DFT results

At the LAK level, orthorhombic CoNiGeSi in No. 25 shows a ⟨vF⟩ of 3.127 10⁵ m/s.
At the DFT-PBE level, orthorhombic W3Mo3B2P2 in No. 38 shows a V/N of 13 Å³ per atom.
At the DFT-PBE level, cubic vanadium carbide in No. 225 (using the TiC cell parameters) shows an average DOS within approximately ±0.2 eV of the Fermi level of 0.693 states/eV per atom, a ⟨vF⟩ of 3.978 10⁵ m/s, a shear modulus (VRH average) of 146.8 GPa, an isotropic Young's modulus in the Voigt–Reuss–Hill (VRH) scheme of 345.9 GPa, a C11 of 358.3 GPa and a C12 of 89.42 GPa. Measurements on unstrained VC (Fm-3m) find a shear modulus of 163 GPa (polycrystal, 298 K) and a Young's modulus of 422 GPa.
At the HSEsol level, an isolated sheet of InSbSeTe2 (remark: doubtful) shows an E_vac − E_CBM of 4.8 eV.
According to MACE-MPA-0+D3(BJ) (machine-learned potential), monoclinic HfPtS4 in No. 10 (+0.8% biaxial strain parallel to (001)) has a strain-induced change in total energy of 0.917 meV per atom and an average in-plane stress (σxx + σyy)/2 (tensile > 0) of 0.911 GPa.
According to GFN1-xTB (tight binding), Ga3AlAs4 in Cm (+1% biaxial strain in the (001) plane, other dimensions held) (remark: without LO-TO splitting) has an ω_max(Γ) of 310 cm-1.
At the r2SCAN+rVV10 level, hexagonal indium monosulfide in No. 194 (starting from the wurtzite structure) shows a total density of states (TDOS) at EF of 0.506 states/eV per atom, a ⟨vF⟩ of 5.692 10⁵ m/s and a total energy with respect to the P63/mmc structure of 270.9 meV per atom.
According to EAM (force field), monoclinic Pd2AuAg in No. 12 has a shear modulus (VRH average) of 38.94 GPa, an isotropic Young's modulus in the Voigt–Reuss–Hill (VRH) scheme of 108.2 GPa, a VRH Poisson's ratio of 0.390, a polycrystalline longitudinal sound velocity of 3.970 km s⁻¹, a speed of sound (shear waves, polycrystal) of 1.688 km s⁻¹ and a ΘD (elastic) of 226.8 K.
According to DFT (LDA), orthorhombic Ga2AlPSb2 in No. 44 (remark: doubtful: the gap is so narrow that the bands may be inverted) has a hole effective mass (harmonic mean over directions) of 0.096 m0.
According to rev-vdW-DF2, NbWSe4 in P-6m2 has a V/N of 21 Å³ per atom.
According to hybrid DFT (HSE06), a sheet of Sn3MgO4 (remark: doubtful) has an ionization potential (IP) of 5.3 eV.
At the PET-OMAD-S (machine-learned potential) level, trigonal Cd5HgS5Se in No. 156 shows a heat of formation of -0.5 eV atom⁻¹.
According to PBE0@PBE, monoclinic lanthanum lutetium oxide in No. 12 has a calculated bandgap of 6.5 eV. Measurements on LaLuO3 (perovskite, Pnma) find an optical gap of 5.6 eV.
According to r2SCAN0, rhombohedral La2ZnZrO6 in No. 148 has a calculated smallest direct gap of 6.848 eV.
According to SevenNet-0 (machine-learned potential), monoclinic Hf2TaTiSi4 in No. 6 has a V/N of 16 Å³ per atom.
At the DFT-PBE level, Cd2MgSeTe2 in P3m1 (+1% biaxial strain in the (0001) plane) shows a lattice parameter along the a axis of 4.604 Å, a length of lattice vector c of 11.02 Å, a D_calc of 4.789 g/cm3, a mean nearest-neighbour distance of 2.742 Å, a shortest Mg nearest-neighbour distance of 2.589 Å and a longest Mg bond length in the first coordination shell of 2.815 Å.
According to DFT-PBEsol, CdZnSn2O6 in R3 (-2.25% biaxial strain in the (10-10) plane) has a length of lattice vector c of 14.08 Å, a D_calc of 7.134 g/cm3, a mean nearest-neighbour distance of 2.046 Å, a shortest Cd nearest-neighbour distance of 2.169 Å, a longest Cd bond length in the first coordination shell of 2.524 Å and a strain perpendicular to the (10-10) plane of 2.117 %.
According to DFT-PBE, a sheet of VAsI has an average DOS within approximately ±0.2 eV of the Fermi level of 1.396 states/eV per atom, a DOS spin polarization near EF of 99.84 % and a largest local magnetic moment (spin contribution) of 1.216 μB.
According to r2SCAN+D3(BJ)-ATM, trigonal SiSSe in No. 156 (remark: without LO-TO splitting) has an ω_max(Γ) of 524 cm-1.
At the DFT-PBE level, an isolated sheet of NbW2S5Se (uniaxial strain εxx = +1.5%, x ∥ shortest lattice vector) shows an average DOS within approximately ±0.2 eV of the Fermi level of 0.337 states/eV per atom, a strain-induced change in total energy of 2.396 meV per atom and a σ2D (uniaxial, tensile positive) of 1.718 N/m.
At the PET-OMat-S (machine-learned potential) level, tetragonal Ta2CrB2 in No. 127 shows a heat of formation of -0.7 eV atom⁻¹.
At the BLYP level, monoclinic Ir2PtNiSi4 in No. 6 (-0.8% biaxial strain parallel to (100)) shows a calculated bandgap of 0.0 eV.
According to RPBE, trigonal SnCd2Se2Te in No. 164 (remark: doubtful: it includes the strain energy of another functional's geometry) has a heat of formation of -0.3 eV atom⁻¹.
According to DFT-PBEsol, tetragonal PZT 50/50 in No. 107 has a D_calc of 8.092 g/cm3, a mean nearest-neighbour distance of 2.046 Å, a lattice parameter along the a axis of 5.663 Å, a length of lattice vector c of 8.313 Å and an average distance from the Zr site to its 6 nearest neighbors of 2.105 Å.
At the MS2 level, orthorhombic zirconium silicate in No. 65 shows a calculated smallest direct gap of 1.754 eV.
At the DFT-PBEsol level, K4PbO4 in P-1 shows a V/N of 20 Å³ per atom. In the lab, it shows a volume of 20.79 Å³/atom (diffraction).
At the HSE06@PBE level, RbKCd2F6 in P4/mmm (on the lattice of RbKHg2F6) shows a calculated bandgap of 5.0 eV.
According to MACE-MPA-0 (machine-learned potential), rhombohedral CrNbCSi in No. 160 (pressure: 1.5 GPa) has a V/N of 12 Å³ per atom.
According to PBE+D3(BJ), rhombohedral PbHgI4 in No. 166 has a hole effective mass (harmonic mean over directions) of 0.787 m0.
At the DFT-PBE level, trigonal RuCoNiSi6 in No. 156 (+1.5% biaxial strain parallel to (0001)) (remark: doubtful) shows a strain-induced change in total energy of 4.398 meV per atom.
At the PET-OMat-S (machine-learned potential) level, SiAl6 in C2/m shows a V/N of 16 Å³ per atom.
According to DFT-PBEsol, an isolated sheet of WSTe (remark: doubtful) has an E_vac − E_CBM of 3.9 eV.